DFT results

At the r2SCANh level, cubic VTl₃S₄ (I4̄3m, #217) (on the r2SCAN+rVV10 structure) shows a theoretical E_gap of 2.70 eV. As measured, VTl3S4 (I-43m) has a band gap of 1.8 eV.

According to r2SCAN, corrected for spin-orbit coupling, trigonal Bi₂Ba₃TeO₉ (P3̄c1, #165) has a theoretical E_gap of 1.77 eV.

At the PBE+D3 level, zircon-type VYbO₄ shows a theoretical E_gap of 0.00 eV. In experiments on it, the band gap is 3.79 eV (optical absorption).

According to hybrid DFT (HSE06), monoclinic H₄B₂O₄ (P2₁/c, #14) has a theoretical E_gap of 6.40 eV.

At the LC-ωPBE level, monoclinic CoP₂ (P2₁/c, #14) (on the r2SCAN structure) shows a theoretical E_gap of 4.86 eV. Experiment gives CoP2 (P21/c) a band gap of 0.34 eV (powder, temperature dependence of resistivity).

According to an optimally tuned hybrid with spin-orbit coupling, monoclinic Nb₂Rb₃AsSe₁₁ (Cc, #9) (on the r2SCAN+rVV10 structure) has a theoretical E_gap of 2.24 eV.

At the DFT (PBEsol) level, wadeite-type K₂Si₄O₉ shows a theoretical E_gap of 4.72 eV.

At the DFT (r2SCAN) level, spinel CdCr2S4 (Fd-3m) shows a theoretical E_gap of 1.31 eV. Measurements on it find an optical gap of 1.6 eV (spinel, 300 K, approximate).

According to CAM-B3LYP, monoclinic LuCd₄O₁₀B₃ (Cm, #8) (on the r2SCAN structure) has a theoretical E_gap of 6.91 eV.

At the G₀W₀@r2SCAN level, demicheleite-(I) (BiSI) (on the r2SCAN+rVV10 structure) shows a theoretical E_gap of 2.69 eV. In experiments on it, the optical gap is 1.56 eV (light polarised E parallel to c).

At the B3LYP level, LiZnN (F-43m) shows a theoretical E_gap of 2.14 eV. Experiment gives LiZnN (F-43m) a band gap of 1.91 eV (at an unstated temperature).

According to r2SCANh, monoclinic Mn₃Sm₂Sb₄S₁₂ (C2/m, #12) (remark: 4f levels left out) has a theoretical E_gap of 1.78 eV. As measured, it has an optical gap of 1.5 eV.